Relaxed structures from a DFT study of H on O's site in Si2ON2 (Cmc21)

They can include metastable forms and reference structures, such as a clean host or a free molecule. Learned potentials proposed many of the starting structures, and made any amorphous part.

A periodic cell (HN32O15Si32, charge -1), relaxed in r2SCAN with forces of up to 0.23 eV/Å left:
80
Lattice="8.8846 -5.5009 0 -8.8846 -5.5009 0 0 -5.5009 -9.712" pbc="T T T"
Si -2.834 -12.941 -9.692
Si -2.873 -7.397 -9.711
Si -1.171 -15.67 -9.555
O 4.406 -12.687 -9.462
O 0 -9.846 -9.505
O -4.432 -12.653 -9.44
N 2.285 -14.423 -8.991
N -7.027 -11.659 -8.999
N 1.951 -11.656 -8.986
N 6.978 -11.699 -8.976
N -2.49 -8.915 -8.963
N 2.469 -8.898 -8.989
N -2.297 -14.395 -8.939
N -1.964 -11.649 -8.948
H 8.466 -10.166 -8.128
Si -1.585 -11.794 -7.28
Si 1.583 -11.798 -7.313
Si -6.092 -9.085 -7.349
Si 6.084 -9.065 -7.301
Si -2.901 -9.048 -7.3
Si 2.899 -9.046 -7.333
Si -1.539 -6.287 -7.301
Si 1.533 -6.324 -7.308
O -4.495 -9.374 -7.165
O 4.482 -9.338 -7.172
O 0.003 -12.064 -7.055
O -0.001 -6.735 -6.939
N 2.469 -13.072 -6.564
N 2.005 -10.302 -6.558
N 2.521 -7.545 -6.566
N -2.454 -13.061 -6.507
N -6.954 -10.326 -6.537
N -2.005 -10.302 -6.515
N 6.846 -10.349 -6.46
N -2.5 -7.555 -6.534
Si -1.573 -10.152 -4.853
Si 1.597 -10.164 -4.893
Si -6.01 -7.432 -4.897
Si -2.855 -7.419 -4.858
Si 2.882 -7.407 -4.889
Si 1.566 -4.669 -4.87
Si 6.038 -7.4 -4.842
Si -1.596 -4.669 -4.834
O 0.018 -9.846 -4.679
O -4.44 -7.113 -4.639
O 4.454 -7.078 -4.633
O -0.009 -4.347 -4.618
N 1.956 -11.684 -4.151
N -1.938 -11.654 -4.079
N -6.374 -8.934 -4.12
N -2.46 -8.911 -4.071
N 2.517 -8.922 -4.135
N 6.396 -8.907 -4.08
N -1.958 -6.172 -4.076
N 1.947 -6.179 -4.12
Si 2.861 -9.077 -2.451
Si -7.296 -6.332 -2.476
Si -2.79 -9.096 -2.373
Si -1.582 -6.31 -2.412
Si 1.577 -6.309 -2.449
Si 7.338 -6.286 -2.395
Si 2.924 -3.569 -2.446
Si -2.873 -3.544 -2.417
O 0.025 -12.209 -2.224
O -4.392 -9.412 -2.191
O 4.437 -9.379 -2.188
O 0.002 -6.607 -2.181
N 1.933 -10.322 -1.738
N -2.486 -7.551 -1.655
N 2.482 -7.564 -1.702
N -6.342 -7.549 -1.707
N 6.378 -7.535 -1.673
N -1.957 -4.796 -1.669
N 1.97 -4.801 -1.7
N -1.824 -10.288 -1.617
Si 1.293 -10.161 -0.105
Si 2.818 -7.445 -0.021
Si -1.583 -4.651 0
Si 1.575 -4.649 -0.032
Si 2.857 -1.879 -0.019

A periodic cell (HN32O15Si32, charge -3), relaxed in r2SCAN with forces of up to 0.17 eV/Å left:
80
Lattice="8.8846 -5.5009 0 -8.8846 -5.5009 0 0 -5.5009 -9.712" pbc="T T T"
Si -1.036 -15.501 -9.689
Si -2.826 -12.984 -9.687
Si 2.816 -13.04 -9.702
Si -1.563 -10.16 -9.707
Si 1.613 -10.211 -9.711
Si -2.839 -7.353 -9.695
Si -7.745 -10.315 -9.594
O 4.414 -12.723 -9.465
O -4.415 -12.639 -9.46
O 0.032 -9.878 -9.494
N 2.306 -14.507 -8.96
N -1.952 -11.668 -8.955
N 1.951 -11.726 -8.96
N 7.009 -11.647 -8.989
N 2.546 -8.985 -8.968
N -2.448 -8.902 -8.965
N 1.916 -6.289 -8.962
N -2.462 -14.472 -8.938
Si -1.594 -11.808 -7.283
Si 1.573 -11.846 -7.29
Si -6.081 -9.125 -7.327
Si 2.871 -9.055 -7.279
Si 6.032 -9.086 -7.302
Si -2.88 -9.018 -7.308
Si 1.421 -6.263 -7.33
Si -1.469 -6.24 -7.342
O -4.467 -9.355 -7.159
O -0.013 -12.093 -7.026
O 4.445 -9.36 -7
O -0.031 -6.845 -6.784
N -2.515 -7.514 -6.563
N -2.486 -13.06 -6.519
N 2.458 -13.11 -6.53
N -6.846 -10.377 -6.456
N -1.991 -10.296 -6.531
N 1.974 -10.342 -6.538
N 6.897 -10.315 -6.476
N 2.452 -7.564 -6.546
Si -1.586 -10.157 -4.861
Si 1.587 -10.2 -4.864
Si -6.019 -7.457 -4.869
Si -2.857 -7.399 -4.893
Si 2.849 -7.445 -4.89
Si 6.018 -7.41 -4.852
Si -1.574 -4.664 -4.843
Si 1.601 -4.71 -4.837
O 0.005 -9.885 -4.658
O -4.447 -7.12 -4.642
O 4.431 -7.125 -4.633
O 0.018 -4.377 -4.606
N -1.976 -11.653 -4.095
N 1.959 -11.713 -4.121
N -6.371 -8.958 -4.085
N 2.496 -8.954 -4.109
N -2.47 -8.895 -4.109
N 6.422 -8.902 -4.077
N -1.974 -6.159 -4.08
N 1.956 -6.214 -4.076
Si -2.793 -9.088 -2.407
Si 2.835 -9.145 -2.411
Si 1.583 -6.359 -2.416
Si -7.296 -6.342 -2.425
Si -1.595 -6.309 -2.415
Si 7.349 -6.281 -2.406
Si 2.919 -3.602 -2.422
Si -2.868 -3.531 -2.409
O 0.017 -12.277 -2.316
O -4.389 -9.431 -2.207
O 4.446 -9.374 -2.204
O -0.009 -6.589 -2.2
N 1.945 -10.372 -1.681
N -1.813 -10.268 -1.691
N -6.356 -7.604 -1.682
N 2.469 -7.615 -1.672
N -2.517 -7.543 -1.674
N 6.381 -7.521 -1.672
N 1.996 -4.853 -1.668
N -1.946 -4.789 -1.666
H -0.406 -8.586 -0.323
Si 2.892 -1.945 0.001

A periodic cell (HN32O15Si32, charge -2, atomic moments summing to 0.3 μB), relaxed in r2SCAN with forces of up to 0.18 eV/Å left:
80
Lattice="8.8846 -5.5009 0 -8.8846 -5.5009 0 0 -5.5009 -9.712" pbc="T T T"
Si -2.826 -12.953 -9.704
Si -2.869 -7.359 -9.71
Si -1.067 -15.615 -9.636
O 4.397 -12.698 -9.481
O -4.423 -12.639 -9.478
O 0.01 -9.846 -9.522
N 2.303 -14.459 -8.998
N -2.355 -14.416 -8.96
N 1.949 -11.671 -8.99
N -6.977 -11.65 -8.983
N -1.963 -11.643 -8.963
N 6.947 -11.645 -8.976
N -2.474 -8.893 -8.971
N 2.491 -8.909 -8.992
H 8.584 -10.102 -8.169
Si -6.083 -9.102 -7.368
Si -1.589 -11.798 -7.297
Si 1.577 -11.819 -7.321
Si 2.891 -9.056 -7.33
Si 6.068 -9.071 -7.33
Si -2.889 -9.035 -7.313
Si -1.538 -6.268 -7.327
Si 1.542 -6.32 -7.327
O -4.479 -9.364 -7.157
O -0.005 -12.077 -7.055
O 4.468 -9.354 -7.12
O -0.001 -6.718 -6.959
N 2.465 -13.088 -6.568
N 1.991 -10.318 -6.566
N 2.497 -7.562 -6.561
N -2.473 -13.058 -6.53
N -6.924 -10.34 -6.526
N -1.995 -10.297 -6.535
N 6.866 -10.33 -6.477
N -2.489 -7.543 -6.547
Si -1.581 -10.155 -4.868
Si 1.593 -10.18 -4.897
Si -6.01 -7.439 -4.905
Si -2.849 -7.409 -4.877
Si 2.866 -7.422 -4.893
Si 6.025 -7.402 -4.864
Si 1.578 -4.675 -4.873
Si -1.589 -4.658 -4.849
O 0.012 -9.869 -4.686
O -4.437 -7.115 -4.66
O 4.44 -7.097 -4.645
O 0 -4.348 -4.628
N 1.969 -11.691 -4.156
N -1.971 -11.65 -4.104
N -6.37 -8.938 -4.117
N -2.458 -8.9 -4.096
N 2.501 -8.931 -4.14
N 6.401 -8.9 -4.089
N -1.963 -6.159 -4.088
N 1.949 -6.184 -4.119
Si 2.838 -9.095 -2.451
Si -7.314 -6.34 -2.477
Si -2.78 -9.089 -2.395
Si -1.585 -6.299 -2.423
Si 1.584 -6.316 -2.447
Si 7.335 -6.287 -2.419
Si 2.925 -3.564 -2.443
Si -2.882 -3.532 -2.422
O 0.008 -12.273 -2.345
O -4.385 -9.392 -2.21
O 4.427 -9.381 -2.215
O 0.001 -6.571 -2.204
N 1.903 -10.331 -1.755
N -1.815 -10.284 -1.669
N -6.36 -7.557 -1.701
N 2.478 -7.574 -1.708
N -2.481 -7.544 -1.674
N 6.369 -7.524 -1.679
N -1.963 -4.785 -1.678
N 1.991 -4.811 -1.699
Si 1.162 -10.155 -0.13
Si 2.805 -7.483 -0.02
Si 1.59 -4.658 -0.032
Si -1.58 -4.641 -0.009
Si 2.86 -1.864 -0.013
